Crystal; Symmetry; System; Functional; Remark; Result; experiment
CsVSSe2(010) surface; P-1; 13.1 Å thin film; r²SCAN+rVV10; -; calculated band gap 0.55 eV; -
Ru2B3; P63/mmc; S substituting for B (6-fold site), 1 in 24; PET-MAD-S 1.6 (machine-learned potential); -; substitution energy 1.94 eV; -
SiBiTe3; -; neutral v_Te defect in a sheet, cell size N_atoms = 30; r²SCAN; -; "height between the outermost atoms 4.092 Å; mean outward shift of the defect site's first shell of neighbours -0.434 Å; largest shift of a host atom 0.442 Å"; -
Hf2Ti2Se5Te3; Pm; -; rVV10; -; formation energy -0.98 eV per atom; -
Pt4NaNi11; Amm2; two dopants in close proximity; SevenNet-l3i5 (machine-learned potential); -; interaction energy of the pair (negative for attraction) -0.240 eV; -
La2Ag2SiSn; P3m1; -; GGA-PBEsol; -; "density of states within about 0.2 eV of the Fermi level 0.206 states/eV per atom; shear modulus (Hill average) 39.35 GPa; Young's modulus (Hill average) 100.5 GPa; elastic constant C11 146.2 GPa; elastic constant C12 65.67 GPa; elastic constant C13 53.33 GPa"; -
Sb3AsTe3; C2/m; neutral v_Te defect (site 2 of 3), 42-atom supercell, referenced to the pure elements; r²SCAN+D3(BJ); doubtful: it includes the strain energy of another functional's geometry; formation energy 1.78 eV; -
V3Cr2Al2; R-3m; -; MACE-MPA-0 (machine-learned potential); -; "shear modulus (Hill average) 69.98 GPa; Young's modulus (Hill average) 181.4 GPa; elastic constant C11 243.8 GPa; elastic constant C12 100.8 GPa; elastic constant C13 97.78 GPa; elastic constant C33 256.0 GPa"; -
YAgS2; C2/m; -; r²SCAN+D3(BJ)-ATM+SOC; -; hole mass (harmonic mean over directions) 0.478 m_e; -
AuIn2; Fm-3m; Mg substituting for Au, 1 in 8; MS-PBEl; -; density of states within about 0.4 eV of the Fermi level 0.340 states/eV per atom; -
iron vanadate; Pnc2; -; HSE; not the ground state; "calculated widest gap near the Fermi level 2.336 eV; calculated gap between filled and empty levels 2.336 eV; largest spin moment on one atom 4.154 μB"; "FeVO4 (P-1): ordered moment 4.51 μB (for Fe, the largest of three sites, along the ellipse's major axis, at 2 K, by neutron diffraction); FeVO4 (phase I, P-1): band gap 2.1 eV"
MnFeCoNi(11-20) surface; P3m1; 6.1 Å thin film; HSE; -; magnetic moment 2.43 μB per atom; -